Calculated properties

- CaSc₄Ni₅ [P4/mmm, No. 123]: r2SCAN+rVV10 (remark: doubtful: it includes the strain energy of another functional's geometry) enthalpy of formation -0.37 eV per atom
- SrRuSi2 [P21/m]: r2SCAN enthalpy of formation -0.62 eV per atom
- ZrTi₂Co₆P₆ [Fmmm, No. 69]: SevenNet-0 (machine-learned potential) enthalpy of formation -0.85 eV per atom
- Pt₄Ni₄Ga [I4/mmm, No. 139]: HSE06 (remark: doubtful: it includes the strain energy of another functional's geometry) enthalpy of formation -0.40 eV per atom
- Zr₂Ti₂SeS₇ [Cm, No. 8]: rev-vdW-DF2 enthalpy of formation -1.54 eV per atom
- MnFe2Co2 [P-1]: MACE-MPA-0 (machine-learned potential) enthalpy of formation 0.04 eV per atom
- Ca₂Ag₃In₂ [C2/m, No. 12]: rMS-RPBEl (remark: doubtful: it includes the strain energy of another functional's geometry) enthalpy of formation -0.32 eV per atom
- ZnCd₂In₃P₃Se₃ [Cm, No. 8]: LDA (remark: doubtful: it includes the strain energy of another functional's geometry) enthalpy of formation -0.39 eV per atom
- Sc₂GeTe₄ [P1̄, No. 2]: r2SCAN+SOC (remark: doubtful: it includes the strain energy of another functional's geometry) enthalpy of formation -1.00 eV per atom
- Mn2FeGe [F-43m]: HSE06 (remark: doubtful: it includes the strain energy of another functional's geometry) enthalpy of formation 0.51 eV per atom
- LaSb [P4/mmm, No. 123]: PBEsol enthalpy of formation -1.09 eV per atom [experiment: LaSb (Fm-3m): formation enthalpy -261.1 kJ/mol (300 K, direct-reaction isoperibol calorimetry)]
- Zr₂Sn [P4/nmm, No. 129]: r2SCAN enthalpy of formation -0.53 eV per atom
- YPdAu₄ [R3m, No. 160]: AM05 (remark: doubtful: it includes the strain energy of another functional's geometry) enthalpy of formation -0.51 eV per atom
- Cu4Ni2InSn [Imma]: PBEsol enthalpy of formation -0.05 eV per atom
- Ti₆Ga₂As [P6̄2m, No. 189]: HSE06 (remark: doubtful: it includes the strain energy of another functional's geometry) enthalpy of formation -0.62 eV per atom
- KNaPtAs₂ [Cmcm, No. 63]: r2SCAN+rVV10 (remark: doubtful: it includes the strain energy of another functional's geometry) enthalpy of formation -0.59 eV per atom